Q: What does LDA give for SnNiPF (P4/mmm, no. 123) (pressure: 8 GPa)?
A: The density of states within about 0.2 eV of the Fermi level is 0.954 states/eV per atom, the mean Fermi velocity is 2.411 10⁵ m/s, the spin polarisation near the Fermi level is -75.47 % and the largest spin moment on one atom is 0.624 μB.

Task: estimate the revTPSS result for GaInAsSb (R3m, no. 160) (+4.5% [0001] uniaxial strain).
Answer: energy relative to the unstrained cell 15.29 meV/atom and uniaxial stress, positive in tension 3.882 GPa

Task: estimate the LDA result for alpha-NiS (P63/mmc, no. 194) (biaxially strained by +2.4% in the (0001) plane).
Answer: lowest optical phonon at the zone centre (negative if imaginary) 38.36 cm⁻¹

When KCl (Fm-3m) is measured, the volume is 30.94 Å³/atom (diffraction).
Q: What does SevenNet-0 (machine-learned potential) give for KCl?
A: The volume is 32.3 Å³ per atom.